Simulation summary

| crystal | symmetry | system | functional | computed band gap [eV] | experiment |
|---|---|---|---|---|---|
| (112̄0)-oriented rhombohedral ordered Cd₀.₈Zn₀.₂Se₀.₄Te₀.₆ surface | R3m | t_film = 4.4 Å | HSE06 | 2.81 | - |
| (101̄0)-oriented hexagonal AlCTaZr surface | P6₃mc | t_film = 13.7 Å | HSE06 | 0.00 | - |
| (101̄0)-oriented hexagonal NV₂Zn surface | P6₃/mmc | t_film = 12.4 Å | PBEsol | 0.00 | - |
| CaH₄Pt | - | (001) film, film thickness ~10 Å, plane indexed on the ordered lattice, F replacing the outermost H atoms | HSE12 | 2.81 | - |
| monoclinic PtSe₃TeTi | Cm | - | r2SCAN+D3(BJ) | 0.00 | - |
| tetragonal AgZnPO₄ (silver zinc phosphate) | I4̄ | (100) slab, t_film = 12.8 Å | r2SCAN | 2.46 | - |
| trigonal Cu₉Li₂Ni | P3̄m1 | - | WC | 0.00 | - |
| post-perovskite magnesium metagermanate | - | - | HSE06 | 4.81 | MgGeO3 (Pbca): optical gap 5.68 eV (polycrystal, 295 K, diffuse reflectance) |